When Mo2Cr3C2 [C2/m] is calculated with MS-PBEl (remark: doubtful: it includes the strain energy of another functional's geometry), the E_f is 0.04 eV atom⁻¹. We ran r2SCAN meta-GGA on HgCdSTe [R3m] ((0001)-plane biaxial strain: +2%) (remark: without LO-TO splitting) and found that its maximum zone-center phonon frequency (no LO-TO splitting) is 254 cm^-1. We ran HSE06 hybrid DFT on Pt5AgSi [P4/mmm] and found that its atomic volume is 15.6 Å^3/atom. We ran HSE06+D3(BJ) on Br [C2/m] (under an applied pressure of 4 GPa) and found that its atomic volume is 26.8 Å^3/atom. Experimentally, Br (Cmce) at ambient pressure has a volume of 32.57 Å³/atom (123 K, diffraction). We ran rMS-RPBEl on Mo5W4Al [P4/mmm] (same cell size and shape as Ta5W4Al) and found that its density of states within about 0.2 eV of the Fermi energy is 0.782 states/eV per atom. When Ba2MgAgAl4 [C2/m] is calculated with optB88-vdW, the calculated bandgap energy is 0.00 eV. When BaPt2Sb2 [I4/mmm] is calculated with MS2, the density of states within about 0.2 eV of the Fermi energy is 0.447 states/eV per atom. When MgSc2S4 [R-3m] (shear strain of +3.6% between the [11-20] and [1-100] directions) is calculated with rev-vdW-DF2, the electron effective mass is 1.39 m_e. We ran r²SCAN+D3(BJ)+SOC on TaW5 [C2/m] and found that its atomic volume is 16.0 Å^3/atom. We ran MS0 on Sb4MnSe8 [R-3m] (+2.4% biaxial strain parallel to (0001), zero out-of-plane strain) and found that its magnetization M is 0.31 μB per atom. When Co3Au3Sn2 [Pm] is calculated with PBEsol+DMFT, the largest long-lived d-shell local moment in the paramagnetic state is 0.679 μ_B, the maximum short-time (τ = 0) d-shell moment is 1.513 μ_B and the mass enhancement m*/m is 2.134. We ran HSE06+D3(BJ) on C4H4N8 [P2_1/c] and found that its calculated minimum direct band gap is 3.521 eV.